Calculated properties

ωB97M-V//ωB97X-D3(BJ) run on gas-phase dissociation VO(OMe)2⁺ → V(OMe)2 + O⁺ (remark: not checked against measurements; unsure, as CCSD(T) disagrees) finished: dissociation energy at 0 K = 11.25 eV
CCSD(T)//ωB97X-D3(BJ) run on the gas-phase dissociative electron attachment e⁻ + GaBr → Ga⁻ + Br (remark: not checked against measurements; an atom's spin-orbit lowering may be too small) finished: thermochemical reaction threshold ΔE(0 K) = 3.86 eV
PBEsol + Landauer transport run on the fcc Al(111) / 7 atomic planes of Ta-terminated rock-salt TaN(111) / fcc Al(111) junction, listed from the bottom up, matched at 16:13:16 surface cells, strained by up to 0.5%, each crystal's close-packed rows turned from the last one's by 14° then 14°, the two leads aligned (remark: the same calculation in r2SCAN missed its lab check on sharp joins of pure metals; an idealized interface; a lower structure may exist) finished: ASR (area-specific resistance) = 2.82 fΩ m², mean electron reflection probability = 80.7 %, G/A (Landauer) = 0.2860 ×10¹⁵ S/m²
PBEsol run on TiNiSi-type RuScSi finished: a = 6.585 Å, cell length b = 4.1374 Å, lattice parameter c = 6.902 Å [experimental value: a = 6.622, b = 4.1, c = 7.044 Å (orthorhombic Co2P-type (TiNiSi-type), 300 K, powder XRD, on the paper's own axes)]
r2SCAN run on amorphous ternary oxide containing gallium and zinc in a mole ratio of 2 to 1, O atom (bonded to 3 Ga; 2.58 Å from the defect) at an O vacancy holding two H (charge +2; as one H on metal and a hydroxyl; the missing O was bonded to 3 Ga; nearest metals Ga at 1.6 Å, Ga at 2.0 Å, Ga at 2.3 Å, Zn at 3.1 Å and Ga at 3.2 Å) (remark: such values missed their lab check; a learned potential made the glass) finished: oxygen-17 quadrupolar coupling C_Q = 5.63 MHz, electric-field-gradient (EFG) asymmetry η = 0.32
HSE06-D3(BJ)//r²SCAN+rVV10 run on (101) surface of α-cristobalite SiO₂ with 4.9 single Si-OH groups per nm², reaction O-H* + MoCl5 → O-MoCl4* + HCl, 1.63 nm² periodic slab model (remark: r2SCAN+rVV10 missed its lab check on barriers; a higher saddle may lie on the way) finished: transition-state level, with the zero of energy at the separated reactants = -1.08 eV
ωB97M-V//ωB97X-D3(BJ) run on gas-phase negative ion formation via e⁻ + HfF₂Cl → HfFCl⁻ + F (remark: not checked against measurements) finished: thermochemical reaction threshold ΔE(0 K) = 5.57 eV
r²SCAN+rVV10 run on Nb lattice-matched in-plane to an Pt(111) substrate, 3 ML (remark: the slab's magnetism may be an artefact) finished: vacuum level relative to the Fermi level = 5.06 eV, nearest-neighbour distance between first-layer atoms and substrate Pt atoms = 2.75 Å, Bader partial charge per atom in the first layer = 0.48 e, layer-resolved Hirshfeld spin moment per atom of the top layer, absolute value = 0.00 μB, top-layer d-band center, εd − EF = 0.83 eV